Computed values

r2SCAN+rVV10 run on rock-salt SnTe in Fm-3m finished: volume = 31.7 Å³/atom [observed: volume = 31.55 Å³/atom (diffraction)]
r2SCAN0 run on Cr2AlC MAX phase finished: spin moment of Cr = 2.74 μB, spin moment of C = 0.55 μB
DFT-PBE run on zinc-blende BP (remark: without LO-TO splitting) finished: highest zone-center phonon = 800 cm-1 [observed: highest zone-centre phonon = 794 cm⁻¹ (zinc blende, 300 K, Raman scattering)]
BLYP run on wurtzite-derived Zn2PN3 finished: lattice constant a = 9.510 Å, lattice constant b = 5.558 Å, lattice constant c = 5.046 Å [observed: a = 9.378, b = 5.477, c = 4.924 Å (powder X-ray diffraction, on the paper's own axes)]